How well do first-principles methods describe TbFeO3 (Pnma)?

### Bulk modulus
| source | value | notes |
|---|---|---|
| r2SCAN+U | 196 GPa | calculated |
| r2SCAN+U+rVV10 | 201 GPa | calculated |
| r²SCAN | 195 GPa | calculated |
| measured | 181 GPa | orthorhombic perovskite, powder, synchrotron XRD in diamond anvil cell |

### Static dielectric constant
| source | value | notes |
|---|---|---|
| HSE06 | 25.6 | calculated |
| PBEsol | 56 | calculated |
| revPBE+D3 | 46.1 | calculated |
| PBE+U | 28.9 | calculated |
| PBE | 53.2 | calculated |
| r2SCAN+D4, with HSE06's ε∞ | 27.7 | calculated |
| BLYP | 66.4 | calculated |
| PBE+D3 | 49.7 | calculated |
| revPBE | 54.1 | calculated |
| B3LYP | 31.1 | calculated |
| PBE0 | 25.6 | calculated |
| PBEsol+U | 26.6 | calculated |
| r2SCAN+D3, with HSE06's ε∞ | 27.3 | calculated |
| r2SCAN+rVV10, with HSE06's ε∞ | 26.9 | calculated |
| measured | 20.5 | orthorhombic perovskite, single crystal, along a, 300 K, infrared reflectivity fit |

### Density
| source | value | notes |
|---|---|---|
| HSE06 | 7.73 g/cm³ | calculated |
| r²SCAN | 7.74 g/cm³ | calculated |
| r2SCAN+U | 7.69 g/cm³ | calculated |
| r2SCAN+U+rVV10 | 7.76 g/cm³ | calculated |
| measured | 7.66 g/cm³ | orthorhombic perovskite |
| measured | 7.657 g/cm³ | single crystal, X-ray density, X-ray diffraction |